DFT results

* ordered SnS0.2Te0.8 in R3m, No. 160, (11-20) biaxial strain, ε = +1%: PBEsol lattice constant a 4.403 Å, lattice constant c 53.69 Å, density 6.328 g/cm³, mean distance to the nearest neighbour 2.991 Å, shortest distance from Sn to its first shell of neighbours 2.783 Å, longest distance from Sn to its first shell of neighbours 3.292 Å
* CoPtSi in P4/nmm, No. 129: r²SCAN lattice constant a 3.576 Å, lattice constant c 5.905 Å, density 12.41 g/cm³, mean distance to the nearest neighbour 2.296 Å, shortest distance from Si to its first shell of neighbours 2.260 Å, longest distance from Si to its first shell of neighbours 2.643 Å
* sodium antimonate (NaSbO3) in Cmcm, No. 63, uniaxial [010] strain of +1%: r²SCAN lattice constant a 7.627 Å, lattice constant b 7.794 Å, lattice constant c 7.719 Å, density 5.580 g/cm³, mean distance to the nearest neighbour 2.057 Å, shortest distance from Sb to its first shell of neighbours 1.972 Å [experimental value: unstrained NaSbO3 (R-3): density = 4.8 g/cm³ (powder, commercial grade, about 95% pure)]
* Co3Pd2 in R-3m, No. 166, non-spin-polarized: PBEsol lattice constant a 2.590 Å, lattice constant c 30.86 Å, density 10.82 g/cm³, mean distance to the nearest neighbour 2.488 Å
* C10H8I2N2Pt in C2/c: r²SCAN+rVV10 lattice constant a 17.11 Å, lattice constant b 9.793 Å, lattice constant c 7.388 Å, density 3.456 g/cm³, mean distance to the nearest neighbour 1.304 Å, β of the conventional cell 110.1 °
* W2VSnS8 in Imm2, No. 44: r²SCAN+D3(BJ) lattice constant a 3.266 Å, lattice constant b 24.45 Å, lattice constant c 5.697 Å, density 5.794 g/cm³, mean distance to the nearest neighbour 2.418 Å, shortest distance from S to its first shell of neighbours 2.379 Å
* IrGe in Pnma, No. 62: r²SCAN lattice constant a 5.570 Å, lattice constant b 3.594 Å, lattice constant c 6.268 Å, density 14.02 g/cm³, mean distance to the nearest neighbour 2.484 Å, shortest distance from Ge to its first shell of neighbours 2.484 Å [experimental value: a = 5.611, b = 3.49, c = 6.281 Å (diffraction, on the paper's own axes)]
* Cu2ZnSnS4 in Fmm2: r²SCAN lattice constant a 7.642 Å, lattice constant b 7.642 Å, lattice constant c 10.85 Å, density 4.605 g/cm³, mean distance to the nearest neighbour 2.320 Å [experimental value: Cu2ZnSnS4 (kesterite, I-4): density = 4.564 g/cm³ (300 K, X-ray)]
* Sn3S2Te4 in P3m1, No. 156, uniaxial [11-20] strain of +1.5%: rev-vdW-DF2 lattice constant a 3.994 Å, lattice constant c 18.49 Å, density 6.002 g/cm³, mean distance to the nearest neighbour 2.836 Å, shortest distance from Te to its first shell of neighbours 2.922 Å, longest distance from Te to its first shell of neighbours 2.972 Å
* In3GaAl3P7 in R3m, No. 160, (0001) biaxial strain, ε = -1%: HSE06 lattice constant a 3.954 Å, lattice constant c 69.03 Å, density 3.794 g/cm³, mean distance to the nearest neighbour 2.402 Å, shortest distance from P to its first shell of neighbours 2.354 Å, longest distance from P to its first shell of neighbours 2.551 Å
* Ti3TaTl2C2 in P3m1, No. 156: r²SCAN lattice constant a 3.160 Å, lattice constant c 14.21 Å, density 10.23 g/cm³, mean distance to the nearest neighbour 2.359 Å, shortest distance from C to its first shell of neighbours 2.126 Å, longest distance from C to its first shell of neighbours 2.190 Å
* beta-krypton difluoride in P42/mnm, No. 136: HSE06+D3 lattice constant a 4.652 Å, lattice constant c 5.852 Å, density 3.194 g/cm³, mean distance to the nearest neighbour 1.878 Å, shortest distance from Kr to its first shell of neighbours 1.878 Å, longest distance from Kr to its first shell of neighbours 1.878 Å [experimental value: a = 4.585, c = 5.827 Å (193 K); KrF2 (tetragonal): density = 3.24 g/cm³ (298 K)]
* RbKBrI in P4/mmm, No. 123, (110) biaxial strain, ε = -1.6%: PBEsol lattice constant a 4.862 Å, lattice constant c 6.922 Å, density 3.363 g/cm³, mean distance to the nearest neighbour 3.404 Å, shortest distance from K to its first shell of neighbours 3.404 Å, longest distance from K to its first shell of neighbours 3.472 Å
* CrFCl2 in Immm, No. 71: r²SCAN+rVV10 lattice constant a 3.379 Å, lattice constant b 3.834 Å, lattice constant c 11.51 Å, density 3.161 g/cm³, mean distance to the nearest neighbour 2.128 Å, shortest distance from Cr to its first shell of neighbours 1.917 Å
* RuO4 in C2/c, +1% biaxial strain in the (001) plane: r²SCAN+D3(BJ) lattice constant a 9.235 Å, lattice constant b 4.350 Å, lattice constant c 8.245 Å, density 3.710 g/cm³, mean distance to the nearest neighbour 1.689 Å, shortest distance from O to its first shell of neighbours 1.688 Å [experimental value: unstrained RuO4 (monoclinic, C2/c): density = 3.29 g/cm³ (relative density)]
* Mg2Pt4B in Cmmm, No. 65, 3 GPa: r²SCAN lattice constant a 4.151 Å, lattice constant b 11.83 Å, lattice constant c 4.184 Å, density 13.58 g/cm³, mean distance to the nearest neighbour 2.287 Å, shortest distance from B to its first shell of neighbours 2.075 Å